Computed values

1. orthorhombic SrMnZr2N4 (space group #63): r2SCAN net spin moment 0.0 μ_B/atom
2. KAg2RhCl8 (space group P-1): r2SCAN+rVV10 net spin moment 0.0 μ_B/atom
3. monoclinic K3AcPu2S6 (space group #12): r2SCAN+rVV10 net spin moment 0.8 μ_B/atom
4. orthorhombic Zr3Cu2Zn (space group #65): r2SCAN net spin moment 0.3 μ_B/atom
5. UOs4B4 (space group I41/acd): r2SCAN net spin moment 0.0 μ_B/atom
6. tetragonal MgFe3Cr8O16 (space group #115): r2SCAN+U net spin moment 0.0 μ_B/atom
7. rhombohedral W3Mn20C6 (space group #166): r2SCAN net spin moment 0.0 μ_B/atom
8. tetragonal EuCdBi2 (space group #139): r2SCAN+rVV10 net spin moment 0.0 μ_B/atom
9. monoclinic Ni5Rh4Cu (space group #12): r2SCAN net spin moment 0.8 μ_B/atom
10. triclinic NiTeO2 (space group #1): r2SCAN+U net spin moment 0.0 μ_B/atom
11. CaMnAl9 (space group P63/mmc): r2SCAN net spin moment 0.0 μ_B/atom
12. CrRh6Ga5 (space group Cmmm): r2SCAN net spin moment 0.0 μ_B/atom
13. tetragonal V2PtGe (space group #123): r2SCAN net spin moment 0.0 μ_B/atom
14. rhombohedral ScZr2Co9 (space group #166): r2SCAN net spin moment 1.0 μ_B/atom
15. trigonal ZnCoSnF6 (space group #149): r2SCAN+U net spin moment 0.0 μ_B/atom
16. orthorhombic TiNi6Al6 (space group #71): r2SCAN net spin moment 0.1 μ_B/atom
17. monoclinic NaTlCoCl4 (space group #11): r2SCAN+U+rVV10 net spin moment 0.0 μ_B/atom
18. monoclinic Ca2MnPaO6 (space group #14): r2SCAN+U net spin moment 0.0 μ_B/atom
19. SrEuN4 (space group C2): r2SCAN net spin moment 0.0 μ_B/atom
20. hexagonal La4MnSi3O13 (space group #173): r2SCAN+U net spin moment 0.2 μ_B/atom
21. trigonal Sc2HfCo3 (space group #164): r2SCAN net spin moment 0.2 μ_B/atom
22. trigonal Sc7Zr2 (space group #162): r2SCAN net spin moment 0.0 μ_B/atom
23. tetragonal Ni6AlGe (space group #123): r2SCAN net spin moment 0.0 μ_B/atom
24. monoclinic CuSeO3 (copper(II) selenite) (space group #11): r2SCAN+U+rVV10 net spin moment 0.0 μ_B/atom; vs measured: CuSeO3 (Pnma): saturation moment per atom = 0.16 μB (powder, SQUID magnetometry in 1 T)
25. cubic KEuHgSb (space group #216): r2SCAN+rVV10 net spin moment 1.8 μ_B/atom
26. Fr2PuO3 (space group Cmc21): r2SCAN+U net spin moment 0.0 μ_B/atom
27. cubic Fr2LiYbI6 (space group #225): r2SCAN+rVV10 net spin moment 0.1 μ_B/atom
28. orthorhombic ordered W0.5Mo0.5Co3 (space group #25): r2SCAN net spin moment 0.0 μ_B/atom
29. triclinic KPtS2O9 (space group #2): r2SCAN net spin moment 0.0 μ_B/atom
30. RuTaO4 (space group I41md): r2SCAN net spin moment 0.2 μ_B/atom
31. monoclinic Ag2(HF)2(HF2)F2 (space group #15): r2SCAN net spin moment 0.1 μ_B/atom
32. monoclinic Tl2MnPdBr6 (space group #12): r2SCAN+U+rVV10 net spin moment 0.0 μ_B/atom